Q: What does rev-vdW-DF2 give for AgInClBr (space group Amm2, orthorhombic) (remark: doubtful)?
A: The c is 13.95 Å.

Task: estimate the DFT (r2SCAN) result for KLaZr2O6 (space group I-42m) (+2.4% biaxial strain in the (001) plane).
Answer: hole effective mass (harmonic mean over directions) 1.397 m0, E_strained − E_unstrained 13.56 meV/atom and average of the two in-plane principal stresses (tension taken as positive) 6.553 GPa

Task: estimate the PET-MAD-S 1.6 (machine-learned potential) result for CuSbS2 (space group C2/m, monoclinic).
Answer: lowest optical phonon frequency at Γ (imaginary shown as negative) -110.9 cm^-1

Task: estimate the optB88-vdW result for WC-type NbN (space group P-6m2, hexagonal) (-1% (0001) biaxial strain).
Answer: DOS within ~0.2 eV of EF 0.110 states/eV per atom, E_strained − E_unstrained 5.111 meV/atom and average of the two in-plane principal stresses (tension taken as positive) -7.579 GPa

Q: What does WC give for ilmenite-type MnSnO3 (space group R-3, rhombohedral) (+2.25% shear deformation between [11-20] and [0001]) (remark: not the ground state)?
A: The magnetic moment is 1.00 μB/atom.

Q: What does DFT-PBEsol give for Li2SnWO6 (space group P4/m, tetragonal) (at 2.5 gigapascals)?
A: The electron band mass is 0.41 m0.

Task: estimate the PBE+D3(BJ) result for NbSn3S2Se6 (space group P3m1).
Answer: formation enthalpy -0.49 eV per atom

Q: What does WC give for NiS (space group Fm-3m) (-0.5% biaxial strain in the (001) plane)?
A: The average band velocity magnitude at EF is 7.043 10⁵ m/s.

Task: estimate the MACE-MPA-0 (machine-learned potential) result for Na2Li2OTe (space group R-3m, rhombohedral).
Answer: elastic stiffness coefficient c11 0.33 GPa, elastic stiffness coefficient c12 40.51 GPa, elastic stiffness coefficient c13 25.90 GPa, elastic stiffness coefficient c33 56.33 GPa and elastic stiffness coefficient c44 22.90 GPa

Q: What does DFT-PBE give for CoNi3Ge2Si2 (space group Pm, monoclinic) (-1.5% (001) biaxial strain)?
A: The atomic volume is 12.6 Å^3/atom.

Task: estimate the MEAM (force field) result for Zr3Cu (space group Pm-3m, cubic).
Answer: atomic volume 20.2 Å^3/atom

Task: estimate the DFT-PBEsol result for Pb2GeSn (space group Pmm2, orthorhombic).
Answer: atomic volume 34.9 Å^3/atom

Task: estimate the rev-vdW-DF2 result for Al4B4N7P (space group Pmm2, orthorhombic).
Answer: electron band mass 0.63 m0

Task: estimate the DFT-PBE result for LuBr2 (space group Fm-3m, cubic).
Answer: formation enthalpy -1.49 eV per atom

Task: estimate the DFT-PBEsol result for BaSe3 (space group P-421m) (+1.5% biaxial strain in the (001) plane).
Answer: E_strained − E_unstrained 2.729 meV/atom and average of the two in-plane principal stresses (tension taken as positive) 1.097 GPa

Q: What does vdW-DF-cx give for CrSBr (space group Pmmn)?
A: The magnetic moment is 1.00 μB/atom.
Experiment gives it a saturation moment per atom of 0.9167 μB (orthorhombic layered van der Waals, single crystal, in a saturating field, magnetization).

Task: estimate the r2SCAN+D3(BJ) result for Cu2InScO4 (space group P-3m1) (on the lattice of Cu2InAlO4).
Answer: lowest optical phonon frequency at Γ (imaginary shown as negative) 21.78 cm^-1

Task: estimate the PET-OMat-S (machine-learned potential) result for PbHfH6 (space group R-3m, rhombohedral) (remark: without LO-TO splitting).
Answer: maximum zone-center phonon frequency (no LO-TO splitting) 1091 cm^-1

Task: estimate the DFT (LDA) result for Ba2CuWO6 (space group Fm-3m, cubic).
Answer: DOS within ~0.2 eV of EF 0.393 states/eV per atom and highest spin moment of any atom 0.000 Bohr magnetons

Task: estimate the PET-MAD-S 1.6 (machine-learned potential) result for ferroelectric LiNbO3 (space group R3c, rhombohedral) (+4.5% shear deformation between [1-100] and [0001]).
Answer: E_strained − E_unstrained 3.867 meV/atom and τ_shear 2.565 GPa

Task: estimate the DFT-PBE result for Ba2FeTaO6 (space group P4/mmm) (+3% biaxial strain in the (001) plane, other dimensions held) (remark: not the ground state).
Answer: average nearest-neighbour interatomic distance 2.196 Å, shortest Ta nearest-neighbour distance 1.975 Å and maximum distance from Ta to its first-shell neighbors 2.073 Å

Task: estimate the EAM (force field) result for hcp Au (space group P63/mmc).
Answer: atomic volume 17.0 Å^3/atom
In experiments on it, the volume is 17.77 Å³/atom (diffraction).

Task: estimate the DFT-PBEsol result for Zn2Ge2AsP3 (space group C2, monoclinic) (at 6 gigapascals).
Answer: electron band mass 0.35 m0

Task: estimate the PET-OMAD-S (machine-learned potential) result for YSc3P4 (space group R-3m, rhombohedral).
Answer: formation enthalpy -1.57 eV per atom

Q: What does PET-OMat-S (machine-learned potential) give for Ge3SeTe2 (space group C2/m, monoclinic)?
A: The formation enthalpy is -0.11 eV per atom.

Task: estimate the HSE06@PBE result for HBr phase III (space group Cmc21).
Answer: calculated min. direct gap 5.859 eV

Task: estimate the GW (G₀W₀@PBE) result for NaHS (space group P21/m) (+1.8% shear strain between [001] and [010]).
Answer: calculated electronic band gap 5.31 eV

Task: estimate the DFT-PBEsol result for hcp Tm (uniaxially strained by -2% along [11-20]).
Answer: DOS within ~0.2 eV of EF 8.675 states/eV per atom, average band velocity magnitude at EF 0.443 10⁵ m/s, degree of spin polarisation around EF -88.86 %, highest spin moment of any atom 1.203 Bohr magnetons and uniaxial stress σ (positive in tension) -0.627 GPa
Measurements on unstrained Tm (hexagonal, P63/mmc) find an ordered moment of 7 μB (for Tm, neutron diffraction).

Q: What does PBE+SOC give for a sheet of PtS2 (on the lattice of PtSe2)?
A: The calculated electronic band gap is 1.37 eV.

Task: estimate the RPBE result for In2O3 (space group P3121, trigonal) (+1% (11-20) biaxial strain).
Answer: calculated min. direct gap 0.529 eV
Measurements on unstrained In2O3 (cubic, Ia-3) find a band gap of 2.8 eV (direct).

Task: estimate the PET-MAD-S 1.6 (machine-learned potential) result for Li2InN (space group Cmcm, orthorhombic) (remark: doubtful: it relaxed to a cell whose proportions differ from the given one's by over 8%).
Answer: lowest optical phonon frequency at Γ (imaginary shown as negative) 36.24 cm^-1

Q: What does DFT-PBEsol give for Ti3SiSe8 (space group C2/m, monoclinic) (-0.8% (100) biaxial strain)?
A: The atomic volume is 20.4 Å^3/atom.